Formula & Space group & Case & experiment & Theory & Remark & Result \\
\hline
Lu$_2$HfS$_5$ & C2/m & temperature: 300 & - & Boltzmann equation in PET-MAD, on a structure that the potential relaxed and DFT didn't & - & average κ$_L$ at 300 K (MLIP, BTE) 5.73 W m⁻¹ K⁻¹; phonon thermal conductivity in the direction of highest conductivity at 300 K from Boltzmann transport calculations with an ML potential 8.77 W m⁻¹ K⁻¹; phonon thermal conductivity κ$_{ph}$ in the direction where it is lowest, from the Boltzmann equation with an ML potential at 300 K 2.37 W m⁻¹ K⁻¹; κ$_L$ anisotropy (max/min) at 300 K from the phonon BTE with an ML potential 3.71; isotopically pure mean κ$_L$ at 300 K (MLIP, BTE) 5.75 W m⁻¹ K⁻¹; mean relative phonon linewidth at 300 K (BTE, machine-learning potential) 2.00 % \\
Rb$_3$P$_6$N$_{11}$ & P4bm & - & - & PBEsol & - & volume 12.1 Å³ per atom \\
Sn$_2$SbTe$_2$ & R3m & temperature: 300, bands: hse06, carriers: electrons, doping: 19 & - & phonons at Γ and the response to a field (r2SCAN) & - & AMSET input static dielectric constant ε$_0$ 77.4; effective polar phonon frequency in energy units 14 meV \\
Nb$_2$VBi & P4$_2$/mmc & - & - & r2SCAN & - & theoretical VBM–CBM gap 0.00 eV \\
Mg$_6$Pd$_3$Sn & Cmmm & - & - & r2SCAN & - & ΔH$_f$ -0.47 eV/atom \\
Ga & R$\bar{3}$m & no spin & Ga (Cmce): band gap 0 eV (a metal, no gap) & HSE06 & - & theoretical VBM–CBM gap 0.00 eV \\
Na3(CN2)(N3) & Pm-3m & (211) surface & - & r2SCAN & perhaps lowered by a distortion & surface energy σ 1.42 J m-2 \\
LuTe$_2$ & C2/m & temperature: 300 & - & HSE06 & - & κ$_L$ along the highest-κ$_L$ direction (BTE, HSE06, 300 K) 4.14 W m⁻¹ K⁻¹; κ$_L$,avg (300 K, isotopically pure, BTE, HSE06) 3.08 W m⁻¹ K⁻¹; relative contribution of four-phonon processes to the scattering of heat-carrying modes at 300 K, from the Boltzmann transport equation with HSE06 11.6 %; Λ$_{50}$ at 300 K (phonon BTE, HSE06) 27.9 nm; HSE06 lattice thermal conductivity in the a direction at 300 K from the phonon BTE 1.17 W m⁻¹ K⁻¹; lattice thermal conductivity κ$_b$ at 300 K from HSE06 BTE calculations 4.14 W m⁻¹ K⁻¹ \\
IrGaSi$_6$ & R$\bar{3}$ & - & - & r2SCAN & - & shear modulus 101 GPa; E 243 GPa \\
NaAg$_3$Sc$_4$S$_8$ & R3m & - & - & r2SCAN & - & net magnetization 0.00 μ_B/atom \\
ordered Zr$_{0.25}$Ti$_{0.75}$ & P6/mmm & (10$\bar{1}$0)-oriented surface & - & r2SCAN & - & surface energy σ 2.05 J m-2 \\
Ag$_2$CuO$_4$ & P2$_1$/c & - & - & r2SCANh & - & ΔH$_f$ -0.17 eV/atom \\
Ti7GeO16 & Pmmm & - & - & HSE06 & without LO-TO splitting & maximum zone-center phonon frequency (no LO-TO splitting) 834 cm^-1 \\
Ag$_2$MgGeTe$_4$ & I$\bar{4}$2m & temperature: 900, bands: hse06, doping: 19 & - & r2SCAN's bands fitted to HSE06's (with spin-orbit coupling) & - & E$_g$ used (HSE06+SOC, < 0 for band overlap) 0.61 eV \\
AgSn$_2$SbTe$_2$Se$_2$ & Cmmm & - & - & r2SCAN+rVV10 & - & bulk elastic modulus 53 GPa \\
MgAgSb & I-4c2 & temperature: 300 & - & Boltzmann equation in PET-MAD, on a structure that the potential relaxed and DFT didn't & - & mean relative phonon linewidth at 300 K (BTE, machine-learning potential) 11.10 % \\